Simulation summary

| Crystal | Space group | measured | Functional | Mean atomic volume [Å³/atom] |
|---|---|---|---|---|
| Co5NiGa6 | Cmmm | - | PET-OMat-S (machine-learned potential) | 12.1 |
| Hg₂Pb₄SnTe₈Zn | C2/m | - | DFT-PBEsol | 30.1 |
| S₂Sb | C2/m | - | HSE06+D3 | 23.2 |
| Ca₂ClCs₂F₃H₂ | Fmmm | - | HISS | 21.2 |
| Cu₂Pd₈Pt | C2/m | - | EAM (force field) | 14.3 |
| Au₃Cu | Cmmm | Au3Cu (Pm-3m): volume = 17.07 Å³/atom (diffraction) | DFT-PBEsol | 15.6 |
| HfPo | P63/mmc | volume = 23.95 Å³/atom (diffraction) | DFT-r2SCAN | 25.4 |
| BaCaAsP | P3m1 | - | HSE12 | 30.1 |
| AlBaIrO₆ | P312 | - | MACE-MPA-0+D3(BJ) (machine-learned potential) | 14.6 |
| ReS₂Se₂W | Cm | - | rev-vdW-DF2 | 19.2 |
| Ga₂NbTa₂ | P4/mbm | - | DFT-PBEsol | 16.3 |
| RhSbZn | F4̄3m | - | PET-OMat-S (machine-learned potential) | 19.3 |